Computed values

compound & space group & system & theory & remark & result & measured \\
\hline
Pd2Hf & No. 71 & constrained to the TaPd2 lattice & r2SCAN & - & average DOS within approximately ±0.2 eV of the Fermi level 0.505 states/eV per atom; mean magnitude of the group velocity on the Fermi surface 5.025 10⁵ m/s; direction-averaged Drude plasma frequency 5.018 eV; ρ0λ averaged over transport directions 11.62 10⁻¹⁶ Ω m² & - \\
TiCuAl4 & P4/mmm & - & MGGAC & - & average DOS within approximately ±0.2 eV of the Fermi level 0.538 states/eV per atom & - \\
BaSbAs & No. 65 & P = 4.5 GPa & LDA & doubtful & average DOS within approximately ±0.2 eV of the Fermi level 0.289 states/eV per atom & - \\
Ga2PtPdCa & No. 119 & constrained to the CaPdCuGa2 lattice & HSE06 & - & average DOS within approximately ±0.2 eV of the Fermi level 0.394 states/eV per atom & - \\
ScLaS2 & No. 160 & constrained to the LaYS2 lattice & r2SCAN & - & average DOS within approximately ±0.2 eV of the Fermi level 0.330 states/eV per atom; direction-averaged Drude plasma frequency 1.997 eV; basal-plane Drude plasma energy ħω_p 2.183 eV; Drude plasma energy ħω_p along the c axis 1.560 eV; ρ0λ averaged over transport directions 44.45 10⁻¹⁶ Ω m²; basal-plane ρλ 38.44 10⁻¹⁶ Ω m² & - \\
Au2LaSrP2 & No. 164 & - & LDA & - & average DOS within approximately ±0.2 eV of the Fermi level 0.366 states/eV per atom & - \\
PdTa2 & No. 129 & - & vdW-DF3-opt2 & - & average DOS within approximately ±0.2 eV of the Fermi level 0.808 states/eV per atom & - \\
Fe2Pb2OS2F2 & No. 139 & P = 6 GPa & r2SCAN+rVV10 & - & average DOS within approximately ±0.2 eV of the Fermi level 0.225 states/eV per atom; degree of spin polarisation around EF -98.06 %; largest atomic spin magnetic moment 3.512 Bohr magnetons & - \\
Al4N3As & P3m1 & at 3 GPa & TM & - & average DOS within approximately ±0.2 eV of the Fermi level 0.154 states/eV per atom & - \\
MnPd2Pb & Fm-3m & +1.2% biaxial strain in the (001) plane & TM & - & average DOS within approximately ±0.2 eV of the Fermi level 0.461 states/eV per atom; mean magnitude of the group velocity on the Fermi surface 6.652 10⁵ m/s; degree of spin polarisation around EF -8.68 %; largest atomic spin magnetic moment 3.998 Bohr magnetons; total energy per atom referenced to zero strain 0.541 meV/atom; mean in-plane normal stress in the tension-positive convention 0.420 GPa & - \\
GaZn2CaSi & No. 119 & constrained to the CaZn2AlSi lattice & LDA & - & average DOS within approximately ±0.2 eV of the Fermi level 0.188 states/eV per atom & - \\
SnNi2Y2 & No. 71 & - & HSE12s & - & average DOS within approximately ±0.2 eV of the Fermi level 0.347 states/eV per atom & - \\
Ti2MoPd & Fm-3m & - & PBEsol & - & average DOS within approximately ±0.2 eV of the Fermi level 0.455 states/eV per atom; mean magnitude of the group velocity on the Fermi surface 3.859 10⁵ m/s; G_VRH 81.64 GPa; VRH Young's modulus 214.1 GPa; c11 322.2 GPa; c12 122.8 GPa & - \\
face-centered cubic iridium & - & (111) plane strained biaxially by +1.6%, remaining dimensions unchanged & r2SCAN+D3(BJ) & - & average DOS within approximately ±0.2 eV of the Fermi level 0.925 states/eV per atom; mean magnitude of the group velocity on the Fermi surface 7.829 10⁵ m/s; direction-averaged Drude plasma frequency 10.58 eV; basal-plane Drude plasma energy ħω_p 10.59 eV; Drude plasma energy ħω_p along the c axis 10.58 eV; ρ0λ averaged over transport directions 3.782 10⁻¹⁶ Ω m² & Ir (Fm-3m): product of resistivity and mean free path 3.8 10⁻¹⁶ Ω m² (film, 295 K, by Fuchs' model, Fuchs-Sondheimer fit of resistivity against thickness) \\
In5PdZr & No. 123 & - & LDA & - & average DOS within approximately ±0.2 eV of the Fermi level 0.410 states/eV per atom & - \\
AuPtRuV & No. 47 & -3% equibiaxial strain in (100) & r2SCAN & doubtful & average DOS within approximately ±0.2 eV of the Fermi level 0.765 states/eV per atom; mean magnitude of the group velocity on the Fermi surface 3.297 10⁵ m/s; degree of spin polarisation around EF 75.94 %; largest atomic spin magnetic moment 1.718 Bohr magnetons; total energy per atom referenced to zero strain 27.62 meV/atom; mean in-plane normal stress in the tension-positive convention -10.74 GPa & - \\
Al4Ni2TaTi & No. 25 & -3% [001] uniaxial strain, lateral dimensions fixed & PBEsol & - & average DOS within approximately ±0.2 eV of the Fermi level 0.699 states/eV per atom; total energy per atom referenced to zero strain 10.31 meV/atom; stress along the uniaxial loading direction (positive for tension) -8.105 GPa & - \\
Al2Ta3Si4 & No. 5 & constrained to the Mo3Al2Si4 lattice & revTPSS & - & average DOS within approximately ±0.2 eV of the Fermi level 0.171 states/eV per atom & - \\
Ru4WTi3 & No. 47 & - & PBEsol & - & average DOS within approximately ±0.2 eV of the Fermi level 0.882 states/eV per atom; G_VRH 90.83 GPa; VRH Young's modulus 243.5 GPa; VRH Poisson's ratio 0.341; polycrystalline P-wave velocity 5.942 km/s; shear sound speed (polycrystalline) 2.921 km/s & - \\
MgRhCu2 & P4/mmm & - & PBEsol+SOC & - & average DOS within approximately ±0.2 eV of the Fermi level 0.545 states/eV per atom; mean magnitude of the group velocity on the Fermi surface 4.451 10⁵ m/s & - \\
RhVZr2 & No. 123 & constrained to the Ta2VRh lattice & PBEsol & - & average DOS within approximately ±0.2 eV of the Fermi level 1.050 states/eV per atom; mean magnitude of the group velocity on the Fermi surface 3.525 10⁵ m/s & - \\
Sn2Pb3Si3 & Cmm2 & +1% biaxial strain in the (001) plane, other dimensions held & r2SCAN+rVV10 & - & average DOS within approximately ±0.2 eV of the Fermi level 0.127 states/eV per atom & - \\
ScCoNiB2 & I-4m2 & - & r2SCAN & - & average DOS within approximately ±0.2 eV of the Fermi level 0.366 states/eV per atom; direction-averaged Drude plasma frequency 5.265 eV; basal-plane Drude plasma energy ħω_p 4.529 eV; Drude plasma energy ħω_p along the c axis 6.490 eV; ρ0λ averaged over transport directions 10.14 10⁻¹⁶ Ω m²; basal-plane ρλ 13.28 10⁻¹⁶ Ω m² & - \\
Zr2O & No. 162 & - & HSE06 & - & average DOS within approximately ±0.2 eV of the Fermi level 0.256 states/eV per atom & - \\
Sn2AgSb & No. 160 & - & optB88-vdW & - & average DOS within approximately ±0.2 eV of the Fermi level 0.489 states/eV per atom; mean magnitude of the group velocity on the Fermi surface 8.367 10⁵ m/s & - \\
SrAgO2 & P4/mmm & +1.6% uniaxial strain along [001], other dimensions held & PBEsol & - & average DOS within approximately ±0.2 eV of the Fermi level 0.155 states/eV per atom; mean magnitude of the group velocity on the Fermi surface 8.251 10⁵ m/s; total energy per atom referenced to zero strain 1.559 meV/atom; stress along the uniaxial loading direction (positive for tension) 2.120 GPa & - \\
IrPtBaGe2 & No. 119 & - & r2SCAN & - & average DOS within approximately ±0.2 eV of the Fermi level 0.379 states/eV per atom & - \\
LaAg5 & F-43m & - & r2SCAN & - & average DOS within approximately ±0.2 eV of the Fermi level 0.547 states/eV per atom; ρ0λ averaged over transport directions 33.07 10⁻¹⁶ Ω m² & - \\
SnCd4Se5 & No. 139 & - & HISS & - & average DOS within approximately ±0.2 eV of the Fermi level 0.068 states/eV per atom & - \\
Nb2VRh & P4/mmm & +4.5% biaxial strain in the (001) plane & PBEsol & - & average DOS within approximately ±0.2 eV of the Fermi level 0.971 states/eV per atom; mean magnitude of the group velocity on the Fermi surface 3.033 10⁵ m/s; total energy per atom referenced to zero strain 56.72 meV/atom; mean in-plane normal stress in the tension-positive convention 12.32 GPa & - \\
ordered W0.5Mo0.5Pt2 & No. 123 & - & r2SCAN & - & average DOS within approximately ±0.2 eV of the Fermi level 0.665 states/eV per atom & - \\
Al2PdCuTi2 & No. 12 & - & PBEsol & - & average DOS within approximately ±0.2 eV of the Fermi level 0.904 states/eV per atom; degree of spin polarisation around EF 0.77 %; G_VRH 79.72 GPa; VRH Young's modulus 201.3 GPa; largest atomic spin magnetic moment 0.750 Bohr magnetons; VRH Poisson's ratio 0.263 & - \\